First-principles data

- triclinic LaNa2BiS4 in P-1, triclinic, -3% uniaxial strain along [001], other dimensions held: DFT (PBEsol) electron effective mass 0.86 m₀
- orthorhombic Ta2SnTe4 in Imm2, orthorhombic: rev-vdW-DF2 (remark: doubtful: it includes the strain energy of another functional's geometry) heat of formation -0.21 eV/atom
- orthorhombic In3PAs2 in Imm2, orthorhombic: DFT (PBEsol) computed band gap Eg 0.00 eV [experiment: In3PAs2 (alloy, F-43m): band gap 0.7 eV (0 K, transmission edge and photoluminescence)]
- tetragonal NpAsS in P4/nmm, tetragonal, +0.5% biaxial strain in the (001) plane: r2SCAN meta-GGA cell volume per atom 21.7 A^3/atom
- WMo2S6, atomically thin sheet, +1.5% biaxial strain in its plane: GW (G0W0@r²SCAN) computed smallest valence-to-conduction band gap at the same k-point 2.321 eV
- InBi in P4/mmm: DFT (PBEsol) mean density of states in a window of roughly ±0.2 eV centred on EF 0.580 states/eV per atom
- orthorhombic CaYCo2Si in Imm2, orthorhombic, on the lattice of CaYCo2Ga: DFT (PBEsol) Debye temperature from elastic wave velocities 331.8 K
- tetragonal MgTiGa2 in P4/mmm, tetragonal: r2SCAN meta-GGA mean density of states in a window of roughly ±0.2 eV centred on EF 0.343 states/eV per atom, Fermi-surface average of vF 5.688 10⁵ m/s, Voigt–Reuss–Hill shear modulus 67.77 GPa, Young's modulus (Voigt–Reuss–Hill average) 163.8 GPa, elastic tensor component C11 179.9 GPa, elastic tensor component C12 34.47 GPa
- CsTlRuBr6 in P4/nmm: HSE06 hybrid DFT net magnetization 0.22 μB/atom
- monoclinic Ru5Ge2Si3 in P2/m, monoclinic: MACE-MPA-0 (machine-learned potential) Voigt–Reuss–Hill shear modulus 101.8 GPa, Young's modulus (Voigt–Reuss–Hill average) 273.7 GPa, Poisson's ratio (Hill) 0.343, longitudinal acoustic velocity (polycrystalline average) 6.773 km s⁻¹, vt (polycrystal) 3.307 km s⁻¹, Debye temperature from elastic wave velocities 469.1 K
- tetragonal Co2MnGa in P4/mmm, tetragonal, started as P4/mmm (form 1): r²SCAN-L mean density of states in a window of roughly ±0.2 eV centred on EF 0.739 states/eV per atom, Fermi-surface average of vF 2.569 10⁵ m/s, spin polarisation near the Fermi level 62.61 %, maximum local spin moment 2.919 μ_B [experiment: Co2MnGa (L21, Fm-3m): ordered moment 3 μB (for Mn)]
- tetragonal FeBi2 in I4/mcm, tetragonal, spins parallel: DFT-LDA cell volume per atom 21.7 A^3/atom